DFT results

According to optB88-vdW, hcp Tm (P63/mmc, no. 194) has a volume per atom of 29.4 Å3/atom. As measured, it has a volume of 30.27 Å³/atom (diffraction).